Calculated properties

Q: What does DFT (PBEsol) give for MnIr2 (Cm)?
A: The phonon-limited current spin polarization P, maximized over direction is 0.00 %, the magnitude of the average transport spin polarization (electron–phonon scattering only) is 0.00 % and the phonon-limited electrical resistivity at 300 K in the lowest-resistivity direction is 36.23 μΩ-cm.

Task: estimate the r2SCAN+U result for SrCu3O4 (Cmmm).
Answer: ρ 5.34 g/cm3 and formation energy with respect to competing phases 24 meV atom⁻¹

Q: What does Eliashberg theory (on r2SCAN's linear response, with PBEsol's spin-orbit correction) give for Ta2Ru3Pd3 (Pmmm)?
A: The Sommerfeld constant from r2SCAN with any spin-orbit coupling correction included is 14.39 mJ/(mol K²), the anisotropic Migdal–Eliashberg critical temperature Tc (r²SCAN, SOC-corrected where applicable) is 0.0 K, the electron-phonon mass enhancement parameter λ at the r2SCAN level, after any spin-orbit coupling correction is 0.32, the Tc (iso. Eliashberg, r2SCAN, incl. any SOC correction) is 0.0 K, the product λ⟨ω²⟩ of EPC constant and mean square phonon frequency is 126 meV² and the logarithmic moment ω_log of the Eliashberg spectral function at the r2SCAN level, after any spin-orbit correction is 18.2 meV.

Q: What does HSE06 hybrid DFT give for LuYO2(O2) (P3m1)?
A: The ΔEf is -2.93 eV/atom.

Q: What does r2SCAN meta-GGA give for a MnFe4(115) slab (Fmmm)?
A: The E_surf is 2.21 J/m^2.

As measured, Te2O5 (P21) has a density of 5.69 g/cm³.
Q: What does r2SCAN+rVV10 give for ditellurium pentoxide (P21)?
A: The ρ is 5.76 g/cm3, the formation energy with respect to competing phases is 1 meV atom⁻¹ and the cohesive energy is 3.82 eV/atom.

Q: What does r2SCAN meta-GGA give for HoMn2Al2C (P4/mmm) (remark: 4f moments left out)?
A: The net magnetization is 0.00 μB/atom.

Q: What does Meep, on r2SCAN give for CaPd4Si2 (P42/mnm)?
A: The wire-grid PER at 365 nm is 18.7 dB and the pass-axis transmittance of the wire grid at 365 nm is 63 %.

Q: What does r2SCAN meta-GGA give for perovskite calcium hafnium sulfide?
A: The net magnetization is 0.00 μB/atom.

Task: estimate the r2SCAN meta-GGA result for a barium ferrate(101) slab (I41/a) (remark: perhaps lowered by a distortion).
Answer: E_surf 0.94 J/m^2

Task: estimate the r2SCAN+rVV10 result for Cs2Ag2HfS4 (P42/mcm).
Answer: atomic volume 28.3 Å³ per atom

Task: estimate the DD-r2SCANH with spin-orbit coupling result for bixbyite-type Zr2ON2 (Ibca).
Answer: calculated band gap Eg 2.93 eV

When Ba3Ga2N4 (Pnna) is measured, the volume is 18.23 Å³/atom (diffraction).
Q: What does HSE06 hybrid DFT give for Ba3Ga2N4 (Pnna)?
A: The atomic volume is 18.1 Å³ per atom.

Q: What does first-order quasi-harmonic phonons in HSE06 (with r2SCAN's k-mesh correction) give for Sc3GaC (Pm-3m)?
A: The quasi-harmonic atomic volume at 300 K (HSE06) is 17.99 Å³ per atom and the absolute ratio of negative- to positive-Grüneisen mode contributions to thermal expansion at 300 K (HSE06) is 0.00 %.

Q: What does phonons alone in r2SCAN, at 300 K give for AuCu3-type YIn3 (Pm-3m)?
A: The electron λ_mfp (300 K, r2SCAN, any SOC correction applied) is 9.2 nm and the intrinsic (phonon-limited) resistivity ρe-ph at T = 300 K (r²SCAN plus SOC correction, if any) is 13.45 μΩ-cm.

Task: estimate the r2SCAN meta-GGA result for Be2(BO3)F (R-3c).
Answer: incompressibility 132 GPa

Q: What does HSE06 with spin-orbit coupling give for ZnGaSnSb3 (I-42d)?
A: The calculated band gap Eg is 0.36 eV.

Task: estimate the r2SCAN meta-GGA result for an Ag2SnTe2Se(201) slab (Cmc21) (remark: perhaps lowered by a distortion).
Answer: E_surf 0.26 J/m^2

Experimentally, ZnGeN2 (Pna21) has a band gap of 3.4 eV (photoluminescence).
Task: estimate the an optimally tuned hybrid with spin-orbit coupling result for orthorhombic ZnGeN2 (Pna21).
Answer: calculated band gap Eg 3.54 eV

Q: What does HSE06 hybrid DFT give for AgMg2AlTe4 (I-42m)?
A: The calculated minimum direct energy gap is 2.68 eV.

Q: What does r2SCAN, from the optical spectrum give for LaCoSiN (P4/nmm)?
A: The plasma frequency of the Drude term is 3.41 eV.

Task: estimate the r2SCAN+rVV10 result for AgCuIn2Te2S2 (C2).
Answer: ΔEf -0.42 eV/atom

Q: What does r2SCAN meta-GGA give for DyCu6O8Cl (Fm-3m)?
A: The ρ is 6.08 g/cm3, the formation energy with respect to competing phases is -26 meV atom⁻¹ and the D(EF) is 0.11 per eV per atom.

Experiment gives HgIn2Te4 (I-4) a volume of 33.81 Å³/atom (diffraction).
Task: estimate the r2SCAN meta-GGA result for defect chalcopyrite HgIn2Te4 (I-4).
Answer: atomic volume 36.3 Å³ per atom